First-principles data

CuAu-type copper indium disulfide, Ti on the In site (TiIn), 1 of 8 replaced / B3LYP (remark: doubtful) / theoretical widest DOS gap near the Fermi level E_F 1.593 eV; vs measured: undoped CuInS2 (phase not stated): band gap 1.55 eV (77 K)
cubic zinc monosulfide, Re on the Zn site (ReZn), dopant: Re, 12.5% / RS-DDH / theoretical widest DOS gap near the Fermi level E_F 1.211 eV / theoretical occupied-unoccupied gap 0.000 eV / net spin magnetic moment per cell 1 μ_B / largest single-site spin moment (m_max) 0.645 μ_B; vs measured: undoped ZnS (zincblende, F-43m): band gap 3.54 eV (300 K, direct)
monoclinic Zn2Cd2Se3Te (space group Pm, monoclinic), P on the Se site (PSe) (site 5 of 6), 1 of 12 replaced / DFT-HSE06 (remark: doubtful: a missing or small moment may come from starting with too little spin, or none) / theoretical widest DOS gap near the Fermi level E_F 1.121 eV / net spin magnetic moment per cell 0.000 μ_B / largest single-site spin moment (m_max) 0.000 μ_B
cubic cadmium(II) selenide (space group F-43m, cubic) / TM / theoretical widest DOS gap near the Fermi level E_F 0.753 eV / theoretical occupied-unoccupied gap 0.753 eV; vs measured: band gap 1.7 eV (zincblende, 300 K)
SnC2O4 (space group C2/c), P substituting for C, 1 in 12 / r2SCAN+rVV10 / theoretical widest DOS gap near the Fermi level E_F 0.988 eV / theoretical occupied-unoccupied gap 0.900 eV
Mo2WSe3Te3, neutral Se on the Te site (SeTe) (next to 2 Mo and 1 W) in a sheet, 27 atoms/cell / sX-LDA / theoretical widest DOS gap near the Fermi level E_F 1.566 eV / theoretical occupied-unoccupied gap 1.566 eV
WMoSSe3 (space group Pmm2), neutral Mo-on-Se antisite (site 2 of 3), 48-atom cell / DFT-HSE06 / theoretical widest DOS gap near the Fermi level E_F 1.306 eV / theoretical occupied-unoccupied gap 1.306 eV / net spin magnetic moment per cell 2 μ_B / largest single-site spin moment (m_max) 1.991 μ_B
orthorhombic magnesium germanium nitride (space group Pna21, orthorhombic), Cd on the Ge site (CdGe), 1 of 8 replaced / GW (G0W0@r2SCAN) / theoretical widest DOS gap near the Fermi level E_F 2.374 eV / theoretical occupied-unoccupied gap 0.769 eV; vs measured: MgGeN2 (Pna21): band gap 4.28 eV (film, optical transmittance)